With HSEsol, we obtain for Kr (krypton) (#194) (external pressure of 4 GPa) a calculated E_g (direct) of 8.790 eV and a hole effective mass (harmonic mean over directions) of 1.267 m0. Experiment gives Kr (solid, Fm-3m) at ambient pressure a band gap of 11.6 eV (single crystal).
Calculations on HfLi₄S₄ (#121) with PET-OMAD-S (machine-learned potential) (remark: without LO-TO splitting) yield a top zone-centre optical mode of 448 cm^-1.
Calculations on 3R-tantalum disulphide (biaxial ε_∥ = -1%, (0001) plane) with DFT (LDA) yield a volume per atom of 17.7 Å^3/atom. When unstrained TaS2 (Fmm2) is measured, the volume is 35.06 Å³/atom (diffraction).
With MS2, we obtain for TaSiC₂ (#115) (same cell size and shape as TiSiC₂) a calculated band-gap energy of 0.00 eV.
With DFT-PBEsol, we obtain for Sc₂HfLa₆ (#12) a density of states within about 0.4 eV of the Fermi energy of 1.488 states/eV per atom.
With optB86b-vdW, we obtain for rocksalt yttrium monoantimonide (#225) (same cell size and shape as USb) a density of states within about 0.2 eV of the Fermi energy of 0.144 states/eV per atom.
Calculations on CuRbF₆ (#166) with ωB97X yield a calculated band-gap energy of 7.59 eV.
Calculations on In₅LiS₄Se₄ (#111) (under uniaxial strain of +2% in the [110] direction, other dimensions fixed) with DFT (LDA) yield a calculated E_g (direct) of 0.935 eV.
Calculations on Zr4PbC2Se (P-6m2) with DFT-PBEsol yield a volume per atom of 17.1 Å^3/atom.
With DFT-r2SCAN, we obtain for NiUSb₂ (#129) (remark: not the ground state) a magnetic moment of 0.55 Bohr magnetons per atom.
With r²SCAN+rVV10, we obtain for Pt₇Co₂ (#162) a heat of formation of -0.11 eV atom⁻¹.
With PET-OMat-S (machine-learned potential), we obtain for GaPdRhNi (#216) (biaxial ε_∥ = -1%, (001) plane) a volume per atom of 13.5 Å^3/atom.
With DFT-r2SCAN, we obtain for YTaO4 (P-4m2) (at 5 GPa) a hole effective mass (harmonic mean over directions) of 1.366 m0.
Calculations on Ge₂TiCl₇F (#8) with r²SCAN+rVV10 yield a volume per atom of 24.2 Å^3/atom.
Calculations on Co₂FeMnGe₂ (#26) with PBEsol+DMFT yield a long-time d-shell moment in the paramagnet (maximum over sites) of 2.997 μB and a maximum instantaneous local moment of a d shell of 3.268 μB.
Calculations on Lu₄SrBa₂O₉ (#155) (external pressure of 20 GPa) with PET-OMat-S (machine-learned potential) yield a volume per atom of 14.0 Å^3/atom.
With DFT-PBEsol, we obtain for ZnAu₆Nb (#123) a volume per atom of 16.9 Å^3/atom.
Calculations on C₈H₆Se₂ (#14) (external pressure of 1 GPa) with rVV10 yield a calculated band-gap energy of 2.10 eV.
Calculations on PoBiBr (#156) (uniaxial [11-20] strain of +3%) with HSE06+D3 yield a calculated band-gap energy of 1.15 eV.
Calculations on CaAgTeF (P4/nmm) with DFT-r2SCAN (remark: doubtful) yield a hole effective mass (harmonic mean over directions) of 0.503 m0.
With DFT-r2SCAN, we obtain for GeC2As4 (Pn-3m) a crystal density of 1.269 g/cm³, a mean NN distance of 1.870 angstrom, a unit cell dimension a of 10.12 angstrom and a mean first-shell distance ⟨R⟩ for the As site of 1.742 angstrom.
With r²SCAN+D3(BJ)-ATM, we obtain for C5H4F2OS2 (C2/c) a volume per atom of 12.9 Å^3/atom.
With r²SCAN+rVV10, we obtain for Ti₄HfTe₁₀ (#164) a density of states within about 0.4 eV of the Fermi energy of 0.446 states/eV per atom.
With DFT-r2SCAN, we obtain for In5NP2As2 (R3m) a heat of formation of -0.19 eV atom⁻¹.